Simulation summary

Compound & Space group & Case & Theory & Remark & Result & expt. \\
\hline
Ba3SSe2 & C2/c & neutral Ba vacancy (site 2 of 2), 36-atom cell & HSE06 & - & calculated maximum gap around the Fermi energy 2.654 eV; net spin magnetisation per cell 2 μB; largest local magnetic moment (spin contribution) 0.358 μB & - \\
As$_{2}$Be$_{3}$Cd$_{12}$Se$_{13}$ & I$\bar{4}$, no. 82 & far pair & HSE06 & - & calculated maximum gap around the Fermi energy 1.171 eV; calculated HOMO-LUMO energy gap ΔE$_{HL}$ 0.199 eV; net spin magnetisation per cell 2 μB; largest local magnetic moment (spin contribution) 0.273 μB & - \\
As$_{6}$BGaIn$_{4}$ & P1, no. 1 & point defect $\mathrm{V_{As}}^{0}$ (site 5 of 6), 36-atom cell & HSE06 & - & calculated maximum gap around the Fermi energy 0.394 eV; calculated HOMO-LUMO energy gap ΔE$_{HL}$ 0.000 eV & - \\
AlHO$_{4}$Sr$_{3}$ & I4/mcm, no. 140 & point defect $\mathrm{N_{O}}$, 1 in 16 & B1WC & - & calculated maximum gap around the Fermi energy 2.865 eV; calculated HOMO-LUMO energy gap ΔE$_{HL}$ 2.525 eV; net spin magnetisation per cell 1 μB; largest local magnetic moment (spin contribution) 0.542 μB & - \\
TiRuO3 & P21/m & Cd substituting for Ti, 1 in 8 & HSE06 & doubtful: the run may have ended in a false, metastable or unconverged electronic or spin state & calculated maximum gap around the Fermi energy 1.235 eV; calculated HOMO-LUMO energy gap ΔE$_{HL}$ 0.458 eV; net spin magnetisation per cell 0.000 μB; largest local magnetic moment (spin contribution) 0.810 μB & - \\
rhombohedral Ba$_{2}$BiO$_{6}$Ta & - & - & HISS & - & calculated maximum gap around the Fermi energy 4.123 eV; calculated HOMO-LUMO energy gap ΔE$_{HL}$ 4.123 eV & Ba2BiO6Ta (R-3): band gap 3.2 eV (film, 40 nm, optical absorption) \\
zircon-type yttrium orthovanadate & - & point defect $\mathrm{Sc_{V}}$, 1 in 6 & r2SCAN+rVV10 & - & calculated maximum gap around the Fermi energy 2.855 eV; calculated HOMO-LUMO energy gap ΔE$_{HL}$ 0.000 eV & undoped YVO4 (I41/amd): optical gap 4.0 eV (approximate absorption edge) \\
MnO$_{6}$SnY$_{2}$ & R3, no. 146 & point defect $\mathrm{V_{Sn}}^{0}$, 40-atom cell & DD-r2SCANH & - & calculated maximum gap around the Fermi energy 2.470 eV; calculated HOMO-LUMO energy gap ΔE$_{HL}$ 0.000 eV; net spin magnetisation per cell 16 μB; largest local magnetic moment (spin contribution) 4.267 μB & - \\
orthorhombic cadmium metastannate & - & point defect $\mathrm{Au_{Cd}}$, 1 in 8 & r2SCAN+rVV10 & - & calculated maximum gap around the Fermi energy 0.477 eV; calculated HOMO-LUMO energy gap ΔE$_{HL}$ 0.477 eV & undoped CdSnO3 (Pnma): optical gap 3.0 eV (at an unstated temperature) \\
As$_{2}$Ga$_{2}$InP & Cm, no. 8 & - & HISS & - & calculated maximum gap around the Fermi energy 1.561 eV; calculated HOMO-LUMO energy gap ΔE$_{HL}$ 1.561 eV & - \\
MgS$_{3}$Zn$_{2}$ & Cm, no. 8 & point defect $\mathrm{Cd_{Zn}}$, 1 in 10 & HSE06 & - & calculated maximum gap around the Fermi energy 3.598 eV; calculated HOMO-LUMO energy gap ΔE$_{HL}$ 3.598 eV & - \\
FeMg$_{2}$O$_{6}$Ta & R3, no. 146 & point defect $\mathrm{Cl_{O}}$ (site 1 of 2), 16.7% Cl & HISS & not the ground state; doubtful & calculated maximum gap around the Fermi energy 4.767 eV & - \\
CrLiS$_{2}$ & C2/m, no. 12 & point defect $\mathrm{Li_{i}}^{0}$, 32-atom cell & HSE06 & doubtful: the k-mesh, or the interpolation on it, may be too coarse & calculated maximum gap around the Fermi energy 1.771 eV & - \\
CsRbH2 & P4/mmm & neutral Cs interstitial, 32-atom cell & r²SCAN & - & calculated maximum gap around the Fermi energy 2.688 eV; calculated HOMO-LUMO energy gap ΔE$_{HL}$ 0.209 eV & - \\
CdI2-type nickel dioxide & - & point defect $\mathrm{Si_{Ni}}$, 1 in 9 & DD-r2SCANH & - & calculated maximum gap around the Fermi energy 2.288 eV; calculated HOMO-LUMO energy gap ΔE$_{HL}$ 2.288 eV & - \\
Ge$_{2}$Si$_{9}$Sn & R3, no. 146 & point defect $\mathrm{N_{Ge}}$ (site 2 of 2), 1 in 8 & DD-r2SCANH & - & calculated maximum gap around the Fermi energy 0.739 eV; calculated HOMO-LUMO energy gap ΔE$_{HL}$ 0.739 eV; net spin magnetisation per cell 1 μB; largest local magnetic moment (spin contribution) 0.249 μB & - \\
NaBS2 & R-3c & Te substituting for S (2-fold site), 1 in 24 & HISS & - & calculated maximum gap around the Fermi energy 3.907 eV; calculated HOMO-LUMO energy gap ΔE$_{HL}$ 3.907 eV & - \\
2H-barium nickelate & P6$_{3}$/mmc, no. 194 & point defect $\mathrm{Se_{Ni}}$, 1 in 6 & r²SCAN & - & calculated maximum gap around the Fermi energy 0.956 eV; calculated HOMO-LUMO energy gap ΔE$_{HL}$ 0.956 eV & - \\
Al$_{2}$As$_{7}$Ga$_{5}$ & Imm2, no. 44 & point defect $\mathrm{V_{Al}}^{0}$, 28-atom cell & HSE06 & doubtful & calculated maximum gap around the Fermi energy 0.737 eV; net spin magnetisation per cell 0.251 μB; largest local magnetic moment (spin contribution) 0.094 μB & - \\
powellite (calcium molybdate) & - & point defect $\mathrm{Ti_{Mo}}$, 1 in 8 & DD-r2SCANH & doubtful: the run may have ended in a false, metastable or unconverged electronic or spin state & calculated maximum gap around the Fermi energy 3.154 eV; calculated HOMO-LUMO energy gap ΔE$_{HL}$ 0.000 eV; largest local magnetic moment (spin contribution) 0.462 μB & undoped CaMoO4 (tetragonal scheelite, I41/a): band gap 4.5 eV (single crystal, optical absorption) \\
As$_{2}$Cu$_{3}$K$_{2}$Rb & R$\bar{3}$m, no. 166 & - & WC & - & calculated maximum gap around the Fermi energy 1.283 eV; calculated HOMO-LUMO energy gap ΔE$_{HL}$ 1.283 eV & - \\
CrF$_{6}$Hg & R$\bar{3}$, no. 148 & point defect $\mathrm{Ar_{i}}^{0}$, 32-atom cell & HSE06 & doubtful & calculated maximum gap around the Fermi energy 2.852 eV & - \\
Ca$_{3}$O$_{4}$Zn & Pmn2$_{1}$, no. 31 & - & HISS & - & calculated maximum gap around the Fermi energy 4.716 eV; calculated HOMO-LUMO energy gap ΔE$_{HL}$ 4.716 eV & - \\
BeSe$_{2}$Zn & Pna2$_{1}$, no. 33 & - & HSE06 & - & calculated maximum gap around the Fermi energy 3.602 eV; calculated HOMO-LUMO energy gap ΔE$_{HL}$ 3.602 eV & - \\
GeI$_{6}$Mn$_{2}$ & P$\bar{3}$1m, no. 162 & point defect $\mathrm{Mn_{I}}^{0}$, 27-atom cell & HSE06 & not the ground state & calculated maximum gap around the Fermi energy 1.939 eV; calculated HOMO-LUMO energy gap ΔE$_{HL}$ 1.939 eV; net spin magnetisation per cell 32 μB; largest local magnetic moment (spin contribution) 4.675 μB & - \\
Cd$_{3}$HgS$_{6}$Zn$_{2}$ & P3m1, no. 156 & - & LDA & - & calculated maximum gap around the Fermi energy 0.578 eV; calculated HOMO-LUMO energy gap ΔE$_{HL}$ 0.578 eV & - \\
magnesium orthosilicate & P$\bar{3}$m1, no. 164 & point defect $\mathrm{Sn_{Si}}$, 12.5% Sn & HSE06 & - & calculated maximum gap around the Fermi energy 5.760 eV; calculated HOMO-LUMO energy gap ΔE$_{HL}$ 5.760 eV & undoped Mg2SiO4 (forsterite, Pnma): band gap 8.4 eV (single crystal) \\
Ba$_{2}$S$_{4}$Te & P2$_{1}$/m, no. 11 & point defect $\mathrm{P_{S}}$ (site 1 of 3), 1 in 16 & HSE06 & doubtful & calculated maximum gap around the Fermi energy 0.852 eV & - \\
BaCdOSe & P63mc & neutral Cd interstitial, 32-atom cell & mTASK & - & calculated maximum gap around the Fermi energy 1.685 eV; calculated HOMO-LUMO energy gap ΔE$_{HL}$ 1.450 eV & - \\
AsGePZn & I2$_{1}$2$_{1}$2$_{1}$, no. 24 & - & LC-ωPBE & - & calculated maximum gap around the Fermi energy 5.932 eV; calculated HOMO-LUMO energy gap ΔE$_{HL}$ 5.932 eV & - \\
Bi$_{2}$O$_{6}$Zn & P$\bar{3}$1m, no. 162 & point defect $\mathrm{Zn_{Bi}}^{0}$, 27-atom cell & HSE06 & doubtful: the run may have ended in a false, metastable or unconverged electronic or spin state & calculated maximum gap around the Fermi energy 0.777 eV; calculated HOMO-LUMO energy gap ΔE$_{HL}$ 0.000 eV & undoped Bi2O6Zn (trirutile, P42/mnm): band gap 1.53 eV \\
F$_{6}$LaNaSr & P3, no. 143 & point defect $\mathrm{H_{i}}^{0}$, 27-atom cell & TASK & - & calculated maximum gap around the Fermi energy 6.227 eV; calculated HOMO-LUMO energy gap ΔE$_{HL}$ 6.227 eV & - \\